| Compound | Symmetry | System | Functional | Computed smallest direct gap [eV] | observed |
|---|---|---|---|---|---|
| GaAl₂N₃ | Cmc2₁ | lattice fixed to that of InAl₂N₃ | GLLB-SC | 4.079 | GaAl2N3 (alloy, P63mc): band gap = 4.87 eV (film, optical transmittance and reflectance) |
| Sc2AlN3 | P-3m1 | +3% uniaxial strain along [1-100] | rSCAN | 2.236 | - |
| HfSn₃O₈ | Cmmm | -1.5% biaxial strain parallel to (001) | GW (G0W0@PBE) | 3.163 | - |
| WMoO₆ | - | isolated sheet, both in-plane lattice constants changed by +0.75% | PBE | 2.458 | - |
| gallium(III) sulfide | R-3c | - | PBE | 0.855 | Ga2S3 (monoclinic, Cc): band gap = 3.05 eV (single crystal, 300 K, thermoreflectance) |
| GaAlN₂ | Cm | +2% biaxial strain parallel to (100) | rev-vdW-DF2 | 2.655 | - |
| LiCuO | Cmcm | - | HSE06 | 2.681 | - |
| Sn2NBr | - | sheet | HSE06@PBE | 1.195 | - |